{"formula": "zinc-blende gallium arsenide", "lab value": "shear modulus 46.6 GPa, Young's modulus 124 GPa, C11 119 GPa (cubic, 298 K), C12 53.8 GPa (zinc blende, 300 K), C44 59.9 GPa (zincblende, single crystal, 77 K)", "xc": "GGA-PBE", "shear modulus (VRH average) [GPa]": 40.52, "Young's modulus E in the Hill approximation [GPa]": 99.57, "C11 [GPa]": 99.58, "C12 [GPa]": 41.97, "C44 [GPa]": 50.92}
{"formula": "Mo₆IrAu", "sg": "Pm-3", "xc": "PET-OMAD-S (machine-learned potential)", "shear modulus (VRH average) [GPa]": 93.20, "Young's modulus E in the Hill approximation [GPa]": 250.0, "C11 [GPa]": 461.2, "C12 [GPa]": 163.1, "C44 [GPa]": 67.41}
{"formula": "In₆N₅P", "sg": "Cm", "xc": "MACE-MPA-0 (machine-learned potential)", "shear modulus (VRH average) [GPa]": 37.94, "Young's modulus E in the Hill approximation [GPa]": 100.8}
{"formula": "CdZnGe₂O₆", "sg": "R3", "xc": "MACE-MPA-0 (machine-learned potential)", "shear modulus (VRH average) [GPa]": 42.82, "Young's modulus E in the Hill approximation [GPa]": 111.9, "C11 [GPa]": 277.6, "C12 [GPa]": 116.0, "C13 [GPa]": 28.55, "C33 [GPa]": 105.7}